Compound  Symmetry  System  experimental value  Method  Remark  Result
hexagonal Mn5Si3  P63/mcm  transition: Curie  -  r²SCAN disordered spins  -  mean-field T$_C$ from the disordered local moment (DLM) state 1094 K
C54 titanium digermanide  Fddd, no. 70  -  density 6.69 g/cm³ (TiSi2 type, X-ray)  DFT-LDA  -  mass per unit volume 7.09 g/cm³; energy above the convex hull of competing phases -54 meV atom⁻¹; N(E$_F$) 0.35 per eV per atom
Cu2CdGeTe2Se2  Fmm2  -  -  r²SCAN+rVV10  -  volume 25.4 Å3/atom
Ge$_2$TcTh  Pnma, no. 62  (210) surface plane  -  r²SCAN+rVV10  -  surface energy per unit area 1.40 J m⁻²
As$_2$Pd$_2$Sr  I4/mmm, no. 139  (103) surface plane  -  r²SCAN+rVV10  -  surface energy per unit area 0.83 J m⁻²
LaLi$_3$P$_2$  P$\bar{3}$m1, no. 164  -  -  HSE06 hybrid DFT  -  calculated energy band gap 1.02 eV
ordered InSb$_{0.125}$P$_{0.875}$  F$\bar{4}$3m, no. 216  -  -  r2SCAN meta-GGA  -  volume 26.8 Å3/atom
BiLa$_8$Sn$_5$  I$\bar{4}$, no. 82  (121) surface plane  -  r²SCAN+rVV10  -  surface energy per unit area 1.06 J m⁻²
Ag$_2$GeS$_3$TeZn  Cm, no. 8  (001) surface plane  -  r2SCAN meta-GGA  may be polar  surface energy per unit area 0.84 J m⁻²
Cu$_4$Ga$_4$Ti$_3$  Immm, no. 71  -  -  r2SCAN meta-GGA  -  mass per unit volume 7.21 g/cm³; energy above the convex hull of competing phases 23 meV atom⁻¹; atomisation energy per atom 4.06 eV atom⁻¹; N(E$_F$) 0.45 per eV per atom
CsNi2Se2  I4/mmm  -  -  r²SCAN+rVV10  -  volume 22.1 Å3/atom
Cu$_2$GeS$_2$Te  Cm, no. 8  -  -  HSE06 hybrid DFT  -  heat of formation -0.29 eV atom⁻¹
In$_2$O$_{13}$Te$_5$  P$\bar{1}$, no. 2  -  -  r²SCAN+rVV10  -  volume 14.3 Å3/atom
Cu2MgSnS4  I-42m  -  -  r²SCANh  -  volume 20.6 Å3/atom
MgIn2SnN4  I-42m  -  -  r2SCAN meta-GGA  -  ε$_{elec}$ from r2SCAN 7.05
Hg$_3$Sr$_5$  I4/mcm, no. 140  -  -  r2SCAN meta-GGA  -  mass per unit volume 5.79 g/cm³; energy above the convex hull of competing phases 14 meV atom⁻¹; atomisation energy per atom 1.74 eV atom⁻¹; N(E$_F$) 0.73 per eV per atom
K$_2$PbTe$_2$  Cmc2$_1$, no. 36  V$_\text{Te}^{0}$, Te-rich  -  r²SCAN+rVV10  -  formation energy 2.66 eV
Cu$_5$GeO$_4$  P2$_1$/c, no. 14  -  -  HSE06 hybrid DFT  -  volume 12.2 Å3/atom
AlSbO3  R-3  -  -  r²SCAN+rVV10  -  modulus of rigidity 35 GPa; modulus of elasticity 86 GPa
Bi$_2$O$_6$S  C2/c, no. 15  H$_\text{i}$  -  the study of a defect (r²SCAN+rVV10, against HSE06's band edges)  -  formation energy of the defect with the Fermi level at mid-gap, under growth conditions that favour it 0.76 eV
AgAs$_{24}$Ga$_{31}$Sb$_8$  R3m, no. 160  -  -  r2SCAN meta-GGA  -  volume 24.3 Å3/atom
Nb$_4$Se$_{10}$W  R3m, no. 160  -  -  r²SCAN+rVV10  -  volume 22.1 Å3/atom
InNZr$_2$  R$\bar{3}$m, no. 166  -  InNZr2 (P63/mmc): density 7.53 g/cm³ (theoretical density from lattice parameters)  r2SCAN meta-GGA  -  mass per unit volume 7.39 g/cm³; energy above the convex hull of competing phases 37 meV atom⁻¹; atomisation energy per atom 5.83 eV atom⁻¹; N(E$_F$) 0.42 per eV per atom
ScPd5Se  P4/mmm  -  -  r2SCAN meta-GGA  -  volume 16.4 Å3/atom
ordered CdSiAs$_{1.5}$P$_{0.5}$  C2, no. 5  -  -  r²SCAN+D4  -  K$_0$ 74 GPa
InAlN2  Pmc21  (010) surface  -  the study of adsorption in HSE06 (starting from r²SCAN's structures)  -  H adsorption energy (HSE06) -1.40 eV
Ni$_2$RaZn  Pmma, no. 51  -  -  r2SCAN meta-GGA  the magnetic order is undecided  net magnetization 0.04 μ_B/atom
AcS  Fm$\bar{3}$m, no. 225  -  -  r2SCAN meta-GGA  -  volume 28.4 Å3/atom
MoN$_2$Ti  P4/mmm, no. 123  -  -  HSE06 hybrid DFT  -  calculated energy band gap 0.00 eV
V5AlC2  Immm  (010) surface  -  r2SCAN meta-GGA  -  surface energy per unit area 2.69 J m⁻²
NdNbO4  C2/c  -  -  the Hubbard-I limit (on PBEsol, with multiplets scaled to measurement)  -  f-ion valence in the Hubbard-I approximation 3; Hubbard-I charge-transfer energy Δ$_{CT}$ (filled bands → f shell) 5.7 eV
BiSc$_2$Te  P$\bar{6}$m2, no. 187  (10$\bar{1}$2) surface plane  -  r²SCAN+rVV10  -  surface energy per unit area 0.96 J m⁻²